DFT results

Compound; Symmetry; experiment; Method; Remark; Result
Ba1 F7 Mg2; Cmmm, no. 65; -; HSE06 hybrid DFT; -; theoretical electronic band gap 1.84 eV
C2 Cs2 O6 Sr1; R-3m, no. 166; -; r2SCAN meta-GGA; -; "shortest C–O distance 1.29 angstrom; shortest Sr–O distance 2.49 angstrom; shortest Cs–O distance 3.07 angstrom"
Ra1 Se3; P-421m, no. 113; -; r2SCAN+rVV10; -; "electric field gradient V_zz at Ra -4.06 ×10²¹ V/m²; quadrupole asymmetry parameter for radium 0.00"
F7 La1 Si1; P21/c, no. 14; -; r2SCAN meta-GGA; -; "avg. Bader charge (La) 2.46 e; avg. Bader charge (Si) 3.43 e; avg. Bader charge (F) -0.84 e"
Pt14 Rh1 Sb1; Cmmm, no. 65; -; r2SCAN meta-GGA; -; "Rh 4d orbital occupancy per atom 8.3; mean energy of the filled rhodium 4d states measured from the Fermi level -2.31 eV; Pt 5d orbital occupancy per atom 8.9; mean energy of the filled platinum 5d states measured from the Fermi level -3.37 eV; Sb 5s orbital occupancy per atom 1.6; mean energy of the filled antimony 5s states measured from the Fermi level -10.56 eV"
C2 Ta3; R-3m, no. 166; -; r2SCAN meta-GGA; -; "imaginary dielectric function ε_2 (interband only) at 0.5 eV 51; imaginary dielectric function ε_2 (interband only) at 0.75 eV 38; imaginary dielectric function ε_2 (interband only) at 1 eV 28; imaginary dielectric function ε_2 (interband only) at 1.25 eV 21; imaginary dielectric function ε_2 (interband only) at 1.5 eV 21; imaginary dielectric function ε_2 (interband only) at 2 eV 23"
Ga3 Ru4 Sc2; C2/m, no. 12; -; r2SCAN meta-GGA; -; "Sc 3d orbital occupancy per atom 1.8; mean energy of the filled scandium 3d states measured from the Fermi level -2.02 eV; Ru 4d orbital occupancy per atom 7.4; mean energy of the filled ruthenium 4d states measured from the Fermi level -1.96 eV; Ga 4s orbital occupancy per atom 1.1; mean energy of the filled gallium 4s states measured from the Fermi level -7.01 eV"
O6 Th1 V2; C2/m, no. 12; -; HSE06 hybrid DFT; -; theoretical electronic band gap 2.67 eV
Fe1 Ir2 Ni1; I-4m2, no. 119; -; r2SCAN meta-GGA; metallic, and in good metals electrons carry most of the heat; "B/G 2.23; v_l 5.19 km s⁻¹; shear-wave speed c_s 2.75 km s⁻¹; average sound velocity 3.07 km s⁻¹; θ_Debye 390 K; κ_ph,min 1.1 W/m-K"
Al2 Ce1 Pd5; I4/mmm, no. 139; saturation moment per atom = 0.25 μB (tetragonal ZrNi2Al5-type, single crystal, in a saturating field, 0.3 K, capacitive Faraday magnetometry); r2SCAN meta-GGA; -; "net magnetization 0.074 T; spin polarisation at the Fermi level 54 %"
Mn1 O9 Sn2 Sr3; P-3m1, no. 164; -; r2SCAN+U; -; "O 2p orbital occupancy per atom 5.2; DOS-weighted average of E − E_VBM over occupied O 2p states -2.12 eV"
Br5 Cu1 Rb3; Ibam, no. 72; -; r2SCAN+rVV10; -; "E_above_hull 15 meV/atom; atomisation energy per atom 3.02 eV/atom; density 3.94 g/cm^3"